{"compound": "IrGaO4", "space_group": "Cmmm", "method": "rMS-RPBEl", "mean density of states in a window of roughly ±0.4 eV centred on E_F [states/eV per atom]": 0.518}
{"compound": "Zn2Co2N", "space_group": "P4/mmm", "method": "r2SCAN", "magnetic moment [μB/atom]": 0.35}
{"compound": "orthorhombic Ga2AlNP2", "space_group": "Imm2", "method": "PET-OMat-S (machine-learned potential)", "Hill-averaged shear modulus G_H [GPa]": 60.55, "VRH Young's modulus [GPa]": 150.4, "isotropic Poisson ratio (VRH)": 0.242, "Vickers hardness (empirical model) [GPa]": 9.144, "polycrystalline longitudinal sound velocity [km s⁻¹]": 6.741, "shear sound speed (polycrystalline) [km s⁻¹]": 3.931}
{"compound": "tetragonal MgMn2Au3", "space_group": "P4/mmm", "method": "HSE06", "remark": "not the ground state", "magnetic moment [μB/atom]": 1.52}
{"compound": "tetragonal MgSc3Ir2", "space_group": "P4/mmm", "method": "PET-MAD-S 1.6 (machine-learned potential)", "mean atomic volume [Å³ per atom]": 19.3}
{"compound": "monoclinic ZrTiV2S8", "space_group": "C2/m", "method": "r²SCAN+D3(BJ)", "mean Ti–neighbor distance (6 nearest neighbors) [angstrom]": 2.420, "mean Zr–neighbor distance (6 nearest neighbors) [angstrom]": 2.514}
{"compound": "L10 CoPt", "space_group": "P4/mmm", "system": "+2% uniaxial strain along [001], other dimensions held", "method": "HSE06", "mean density of states in a window of roughly ±0.2 eV centred on E_F [states/eV per atom]": 0.403, "degree of spin polarisation around E_F [%]": -44.12, "largest local spin magnetic moment μ_spin [μB]": 2.370, "expt.": "CoPt (P4/mmm): ordered moment = 1.7 μB (for Co, on a powder)"}
{"compound": "hexagonal NaAlSbH", "space_group": "P63mc", "system": "in the NaAlAsH lattice", "method": "r2SCAN", "lowest ω_opt(Γ) (< 0 if imaginary) [1/cm]": 60.63}
{"compound": "monoclinic La6Sb3Se2S", "space_group": "C2/m", "method": "MACE-MPA-0 (machine-learned potential)", "bulk modulus K [GPa]": 59}
{"compound": "monoclinic Li2ZnScInSe4S", "space_group": "Cm", "method": "r²SCAN0", "remark": "doubtful: it includes the strain energy of another functional's geometry", "enthalpy of mixing ΔH_mix from the Cm end members Li2ZnIn2Se4S and Li2ZnSc2Se4S [meV atom⁻¹]": -7.811}
{"compound": "tetragonal Zr2TiAu", "space_group": "P4/mmm", "method": "r2SCAN", "remark": "without LO-TO splitting", "highest-frequency Γ mode without LO–TO splitting [1/cm]": 239}
{"compound": "monoclinic ordered NiTe0.25S0.75", "space_group": "Pm", "system": "uniaxial strain ∥ [100]: -0.75%", "method": "LDA", "mean density of states in a window of roughly ±0.2 eV centred on E_F [states/eV per atom]": 0.721}
{"compound": "orthorhombic TiAu5", "space_group": "Cmmm", "system": "under an applied pressure of 15 GPa", "method": "PBEsol", "mean atomic volume [Å³ per atom]": 15.6}
{"compound": "tetragonal PdNi2Ga", "space_group": "P4/mmm", "method": "AM05+SOC", "magnetic moment [μB/atom]": 0.18}
{"compound": "trigonal Sr2OsO6", "space_group": "P-3", "method": "EV93", "remark": "doubtful", "mean electronic dielectric constant ε_∞": 6.494, "mean long-wavelength refractive index": 2.548}
{"compound": "orthorhombic La2Fe2MnRhSi4", "space_group": "C222", "method": "optB88-vdW", "remark": "doubtful: it includes the strain energy of another functional's geometry", "enthalpy of formation [eV/atom]": -0.67}
{"compound": "CsCl-type CsI", "space_group": "Pm-3m", "system": "at 1 GPa", "method": "WC", "remark": "doubtful: the result may owe much to the strain of another method's geometry", "theoretical direct band gap [eV]": 3.928, "expt.": "CsI (Pm-3m): band gap = 6.0 eV (approximate, undoped)"}
{"compound": "F", "space_group": "R-3m", "method": "r²SCAN+D3(BJ)", "remark": "doubtful: two programs disagree under rVV10", "mean atomic volume [Å³ per atom]": 14.4}
{"compound": "trigonal PdAuIn2", "space_group": "P-3m1", "system": "(0001) plane strained biaxially by +3%, remaining dimensions unchanged", "method": "PET-OMat-S (machine-learned potential)", "lowest ω_opt(Γ) (< 0 if imaginary) [1/cm]": 64.79}
{"compound": "tetragonal Ni4AuSn3", "space_group": "P4/mmm", "system": "in the Ni4AuGa3 lattice", "method": "HSE06", "mean density of states in a window of roughly ±0.2 eV centred on E_F [states/eV per atom]": 0.251}
{"compound": "tetragonal ordered PbSe0.5S0.5", "space_group": "P4/mmm", "method": "PBEsol", "bulk modulus K [GPa]": 56}
{"compound": "Sn4SSe3", "space_group": "Pmmm", "method": "PBEsol", "remark": "without LO-TO splitting", "highest-frequency Γ mode without LO–TO splitting [1/cm]": 173}
{"compound": "triclinic BaCuAgGeS3Se", "space_group": "P1", "method": "PBEsol", "lowest ω_opt(Γ) (< 0 if imaginary) [1/cm]": 34.77}
{"compound": "InSiCN", "space_group": "P3m1", "method": "PBEsol", "lowest ω_opt(Γ) (< 0 if imaginary) [1/cm]": 155.0, "mean electronic dielectric constant ε_∞": 7.310, "coefficient of linear expansion at 300 K averaged over the three principal axes [ppm/°C]": 3.378, "linear thermal expansivity normal to the c-axis at 300 K [ppm/°C]": 3.723, "α_c at 300 K [ppm/°C]": 2.690, "Grüneisen γ(300 K)": 0.782}
{"compound": "rhombohedral CsNa2P", "space_group": "R3m", "method": "r2SCAN", "enthalpy of formation [eV/atom]": -0.39}
{"compound": "rhombohedral RbInC2O6", "space_group": "R-3", "method": "mBEEF", "mean atomic volume [Å³ per atom]": 14.3}
{"compound": "Rb2Li2ThO4", "space_group": "C2/m", "method": "r2SCAN", "volumetric mass density [g/cm3]": 5.167, "average distance from each atom to its closest neighbor [angstrom]": 2.205, "length of lattice vector a [angstrom]": 12.98, "b lattice parameter [angstrom]": 3.669, "cell parameter along the c axis [angstrom]": 8.702, "conventional unit cell angle β [degrees]": 131.8}
{"compound": "monoclinic In2Si2O7", "space_group": "C2/m", "system": "uniaxial strain ∥ [010]: -1.6%", "method": "PBEsol", "remark": "without LO-TO splitting", "highest-frequency Γ mode without LO–TO splitting [1/cm]": 1118, "expt.": "unstrained In2Si2O7 (C2/m): highest zone-centre phonon = 1175 cm⁻¹ (infrared spectroscopy)"}
{"compound": "orthorhombic HfVCSi", "space_group": "Pmn21", "method": "HSE06", "remark": "doubtful: it includes the strain energy of another functional's geometry", "enthalpy of formation [eV/atom]": -0.44}
{"compound": "rock-salt CaTe", "space_group": "Fm-3m", "system": "ε_biax = +1.5% in the (110) plane", "method": "PBE0", "theoretical VBM–CBM gap [eV]": 3.05, "expt.": "unstrained CaTe (Fm-3m): optical gap = 4.1 eV"}
{"compound": "tetragonal Ti3RuAg4", "space_group": "P4/mmm", "system": "in the Ti3RuPd4 lattice", "method": "r2SCAN", "magnetic moment [μB/atom]": 0.07}
{"compound": "cubic NiIn2", "space_group": "Fm-3m", "method": "PBEsol", "mean atomic volume [Å³ per atom]": 19.2}